First-principles data

compound, symmetry, functional, G-modulus [GPa], elastic modulus (E) [GPa], lab value
Ti3SiC2 MAX phase, -, r2SCAN, 149, 356, "shear modulus = 138 GPa (speed of sound), Young's modulus = 310 GPa (ceramic)"
ScSiS3, P-31m, r2SCAN, 15, 38, -